Calculated properties

r²SCAN0 predicts that half-Heusler titanium nickel stannide has a formation energy of -0.55 eV per atom.
r²SCAN+rVV10 predicts that iridium-193 Mössbauer spectra of IrV5Te12 (space group Cm) has a quadrupole splitting (Ir) of -0.80 mm/s, a field gradient Vzz (Ir) of -4.88 ×10²¹ V/m² and a field gradient's asymmetry (Ir) of 0.61.
DD-RSH-CAM gives W on Ta's site in BaTa2O6 (space group P-31m) a transition level below conduction band (-2/-3) of 0.60 eV.
r²SCAN with spin–orbit coupling predicts that Fe3Ni2Rh (space group Cmmm) has a magnetic anisotropy constant of 0.58 MJ/m³, a magnetic anisotropy energy of 0.052 meV per magnetic atom, a magnetic anisotropy field of 0.82 T, a magnetic hardness parameter of 0.48 and a bound on the energy product of 639 kJ/m³.
r²SCAN predicts that iron-hafnium metallic glass (89 at.% Fe and 11 at.% Hf) (remark: a learned potential made the glass) has a Young's modulus of 131.492 GPa.
r²SCAN with spin–orbit coupling predicts that La2Mg4CoPt (space group Amm2) has a magnetic anisotropy constant of 0.25 MJ/m³ and a magnetic anisotropy energy of 0.29 meV per magnetic atom.
HSE06 predicts that a boron atom occupying a germanium lattice site (BGe) in alpha-germanium(II) telluride (space group R3m) has a transition level above valence band (+1/0) of 0.46 eV, a transition level below conduction band (+1/0) of 0.26 eV, a transition level above valence band (0/-1) of 0.71 eV and a transition level below conduction band (0/-1) of 0.01 eV.
r²SCAN with HSE06 band edges gives N on Al's site in Al11O15N (space group P1) (site 1a at 0.52 0.24 0.86, in the growth that favours it most) a formation energy with Fermi level at valence band top (charge +2) of 5.92 eV.
r²SCAN gives LaIrGe (space group I41md) a rms displacement along one axis at 298 K (La) of 0.099 Å, a rms displacement along one axis at 298 K (Ir) of 0.094 Å and a rms displacement along one axis at 298 K (Ge) of 0.091 Å.
r²SCAN predicts that the 197Au Mössbauer spectrum of TmAuAl (space group Pnma) has a quadrupole splitting (Au) of 1.34 mm/s, a field gradient Vzz (Au) of 11.6 ×10²¹ V/m² and a field gradient's asymmetry (Au) of 0.75.
r²SCAN gives ScPt2Zn (space group Pmmn) a field gradient Vzz (Pt) of -13.2 ×10²¹ V/m² and a field gradient's asymmetry (Pt) of 0.40.
r²SCAN+rVV10 predicts that TiN(001) on a LaInO3(001) substrate (remark: this method failed its lab check) has a contact angle of 72 degrees.
r²SCAN with spin–orbit coupling gives VCr3Rh4 (space group I4/mmm) a magnetic anisotropy constant of -0.69 MJ/m³ and a magnetic anisotropy energy of -0.12 meV per magnetic atom.
Experiment gives LaOBr (P4/nmm) an optical gap of 5.35 eV (powder, diffuse reflectance edge). G0W0@r²SCAN, plus r²SCAN's shift by spin-orbit coupling gives lanthanum oxide bromide (space group P4/nmm) (at the r²SCAN equilibrium geometry) a computed least direct gap of 6.06 eV.
r²SCAN gives the Ge–a-Ti0.9Al0.1O1.95 interface (remark: a learned potential made the glass; this method failed its lab check) an insulator density of 3.153 g/cm³ and an insulator's optical permittivity of 4.280.
r²SCAN predicts that ZnAs (space group Imm2) has a daylight through a 10 nm film of 46 %.
r²SCAN+rVV10 gives BaAuCmSe3 (space group Cmcm) a quadrupole coupling size (Au) of 117 MHz and a highest NQR line (Au) of 65.3 MHz.
r²SCAN predicts that SrAuZn2Si (space group I4mm) has a field gradient Vzz (Au) of -18.8 ×10²¹ V/m² and a field gradient's asymmetry (Au) of 0.00.
r²SCAN+rVV10 predicts that Ba2OS (space group Pmn21) has a rms displacement along one axis at 0 K (Ba) of 0.040 Å, a rms displacement along one axis at 0 K (O) of 0.072 Å and a rms displacement along one axis at 0 K (S) of 0.056 Å.
r²SCAN with HSE06 band edges gives a vanadium atom occupying a sodium lattice site in Na2BeB2O5 (space group C2/c) a transition level above valence band (0/-2) of 6.12 eV and a transition level below conduction band (0/-2) of 0.64 eV.
r²SCAN gives BaIrN (space group P42/mmc) a field gradient Vzz (Ir) of -56.1 ×10²¹ V/m² and a field gradient's asymmetry (Ir) of 0.13.
r²SCAN with HSE06 band edges gives a tellurium monovacancy (VTe) in Bi2TeO6 (space group P21/c) (at the chemical potentials of the host's decomposition phases) a formation energy with Fermi level at valence band top (charge +4) of 0.30 eV and a formation energy with Fermi level at valence band top (charge +3) of 0.32 eV.
r²SCAN gives iridium-193 Mössbauer spectra of Y4IrGe8 (space group Pmm2) a quadrupole splitting (Ir) of 0.32 mm/s, a field gradient Vzz (Ir) of 2.02 ×10²¹ V/m² and a field gradient's asymmetry (Ir) of 0.36.
r²SCAN gives SrAu2Si (space group Cmcm) a quadrupole coupling size (Au) of 291 MHz and a highest NQR line (Au) of 152 MHz.